Simulation summary

fcc Pt
functional: GGA-PBE
volume: 16 Å³ per atom
experiment: volume 15.09 Å³/atom (diffraction)